B2 ScRu (Pm-3m): theory against experiment

### Density
| source | value | notes |
|---|---|---|
| r2SCAN+rVV10 | 7.52 g/cm³ | calculated |
| revTPSS | 7.56 g/cm³ | calculated |
| PBE | 7.324 g/cm³ | calculated |
| r2SCAN | 7.45 g/cm³ | calculated |
| PBEsol | 7.62 g/cm³ | calculated |
| derived from the RPA on the volume (on r2SCAN's orbitals) | 7.4 g/cm³ | calculated |
| lab | 7.4 g/cm³ | B2 |

### Melting point
| source | value | notes |
|---|---|---|
| PBEsol | 1865 K | calculated |
| r2SCAN | 1903 K | calculated |
| lab | 2033 K | thermal analysis and Pirani-Alterthum method |

### Formation energy
| source | value | notes |
|---|---|---|
| PET-MAD-S 1.6 (machine-learned potential) | -0.57 eV/atom | calculated |
| r2SCAN+D4 | -0.567 eV/atom | calculated |
| BLYP | -0.648 eV/atom | calculated |
| MACE-MPA-0 (a learned potential that was trained on PBE), at its own relaxed structure and not DFT's | -0.526 eV/atom | calculated |
| PET-OMATPES (a learned potential that was trained on r2SCAN), at its own relaxed structure and not DFT's | -0.555 eV/atom | calculated |
| PET-OMat-S (machine-learned potential) | -0.498 eV/atom | calculated |
| HSEsol | -0.677 eV/atom | calculated |
| PBEsol | -0.494 eV/atom | calculated |
| r2SCAN | -0.559 eV/atom | calculated |
| optB88-vdW | -0.606 eV/atom | calculated |
| PBE0 | -0.687 eV/atom | calculated |
| revPBE+D3 | -0.569 eV/atom | calculated |
| rev-vdW-DF2 | -0.547 eV/atom | calculated |
| LDA | -0.562 eV/atom | calculated |
| lab | -89 kJ/mol, or -0.4612 eV/atom | formation enthalpy, powder, direct synthesis calorimetry |
| lab | -89 kJ/mol, or -0.461 eV per atom | formation enthalpy, give or take 0.023, by direct synthesis calorimetry |